Simulation summary

Hf₃Si₃N₈ [R3̄m] | PET-MAD-S 1.6 (machine-learned potential) | mean atomic volume 10.7 Å^3/atom
CuGaSiO₄ [Cc] | r2SCAN+D4 | mean atomic volume 11.1 Å^3/atom
ZrSi₃Ge₄ [P3m1] | PET-OMat-S (machine-learned potential) (remark: without LO-TO splitting) | highest phonon wavenumber at q = 0 (without LO–TO splitting) 455 cm-1
Mn₆SnGeC₂ [P4/mmm] | SevenNet-0 (machine-learned potential) | second-order elastic constant C44 22.52 GPa
B2 ScAl [Pm3̄m], lattice parameters set to ScPt values | DFT (PBE) | mean distance to the closest neighbouring atom 2.859 Å | mean Al-site bond distance (CN = 8) 2.859 Å
ordered NiGe₀.₂₅Si₀.₇₅ [Pm], +1.12% shear, axes [001] and [100] | DFT (PBE) | density of electronic states g(E) within roughly 0.2 eV on either side of the Fermi level 0.298 states/eV per atom | strain energy per atom 0.620 meV per atom | σ_shear 1.393 GPa
Fe₂CoNi [Cmmm] | EAM (force field) | mean atomic volume 11.4 Å^3/atom
Nb3WS4Se4, sheet, +2% uniaxial strain in its plane, at right angles to a shortest lattice vector | DFT-LDA | density of electronic states g(E) within roughly 0.2 eV on either side of the Fermi level 0.625 states/eV per atom | strain energy per atom 3.602 meV per atom | uniaxial stress (tension positive) 2.010 N/m
Sr₂ScMnO₅F [Pmmm] | r2SCAN meta-GGA (remark: not the ground state; doubtful: it includes the strain energy of another functional's geometry) | ΔE_f -3.14 eV/atom
ordered Mg₀.₂₅Zn₀.₇₅O [Cc], ε_biax = -2% in the (001) plane | GLLB-SC | average electron effective mass 0.30 m_e
MgCO₃ [Pnma] | DFT-LDA | calculated E_g^dir 4.349 eV
SrBaZr₂O₆ [Fm3̄m] | MACE-MPA-0 (machine-learned potential) | G_VRH 86.70 GPa | Hill Young's modulus E_H 218.8 GPa | second-order elastic constant C11 299.8 GPa | second-order elastic constant C12 79.80 GPa | second-order elastic constant C44 73.89 GPa | polycrystalline Poisson's ratio ν (Hill average) 0.262
Sn₂SiGeO₈ [Pmmm], ε_biax = +2% in the (001) plane | PBE0@PBE | calculated E_g^dir 3.260 eV
ordered CdCl₁.₅Br₀.₅ [P3m1] | GLLB-SC | hole effective mass (harmonic mean over directions) 1.188 m_e
TbFe₄Ni₆Si₂ [P4/nmm] | DFT (PBE) | ΔE_f -0.30 eV/atom
ordered Si₀.₅Ge₀.₅ [P6₃/mmc] | SevenNet-l3i5 (machine-learned potential) | mean atomic volume 18.0 Å^3/atom
InGaAl₂S₅O [P1] | HSE06 hybrid DFT | calculated E_gap 2.50 eV
layered LiCoO₂ | MACE-MPA-0 (machine-learned potential) | G_VRH 62.14 GPa | Hill Young's modulus E_H 163.2 GPa | second-order elastic constant C11 290.5 GPa | second-order elastic constant C12 114.4 GPa | second-order elastic constant C13 70.36 GPa | second-order elastic constant C33 235.9 GPa [experiment: shear modulus = 80 GPa (pulse-echo ultrasound), Young's modulus = 198 GPa (pulse-echo ultrasound)]
BaZrO₂Cl₂ [P4mm] | DFT (PBEsol) | ρ 4.908 g/cm³ | mean distance to the closest neighbouring atom 2.490 Å | cell length a 3.792 Å | lattice parameter c 7.797 Å | mean Zr-site bond distance (CN = 4) 2.067 Å
CdHgZnSe₃ [P3m1] | Stillinger-Weber (force field) | frequency of the lowest Γ-point optical mode (negative values denote imaginary frequencies) 49.82 cm-1
TiSn₂S₃Se₃ [P3m1], ε_biax = +0.8% in the (0001) plane | PBE+D3(BJ) | mean atomic volume 22.8 Å^3/atom
RbAgO [I4/mmm], ε_biax = -1% in the (001) plane | HSE06@PBE | calculated E_gap 3.02 eV
ordered Si₀.₅Ge₂.₅N₄ [Pm], under uniaxial strain of +0.75% in the [001] direction | r2SCAN+D3(BJ)-ATM | strain energy per atom 0.506 meV per atom | applied uniaxial stress (σ > 0 for tension) 1.820 GPa
ordered Zr₀.₂₅Ti₀.₇₅N [P4/mmm] | PW91 | density of electronic states g(E) within roughly 0.4 eV on either side of the Fermi level 0.417 states/eV per atom
KLiTa2O6 [R3] | DFT (PBE) | average electron effective mass 0.93 m_e
fresnoite (Ba₂TiSi₂O₈), (001) biaxial strain, ε_∥ = +4.5%, ε_⊥ = 0 | DFT (PBE) | hole effective mass (harmonic mean over directions) 2.973 m_e | strain energy per atom 43.78 meV per atom | average of the two in-plane principal stresses (tension taken as positive) 9.685 GPa
Sr₃MgNb₂O₉ [P3̄m1] | DFT (PBEsol) | calculated E_g^dir 2.940 eV
Mn₄GaAlB₄ [C2/m] | WC | magnetic moment 0.16 μB/atom
LiTaO₃ [Cmcm] | HSEsol | calculated E_gap 5.18 eV [experiment: LiTaO3 (R3c): band gap = 4.8 eV]
HfZrSiGeTe₈, 2D form, uniaxially strained by +2% along a shortest lattice vector | optB88-vdW | electron affinity χ 3.51 eV
V₂O₅ [I4/mmm], lattice parameters set to Ta₂O₅ values | DFT-LDA | density of electronic states g(E) within roughly 0.2 eV on either side of the Fermi level 0.419 states/eV per atom | highest spin moment of any atom 0.000 μB
NbMo [Pm-3m] | SevenNet-l3i5 (machine-learned potential) (remark: without LO-TO splitting) | highest phonon wavenumber at q = 0 (without LO–TO splitting) 170 cm-1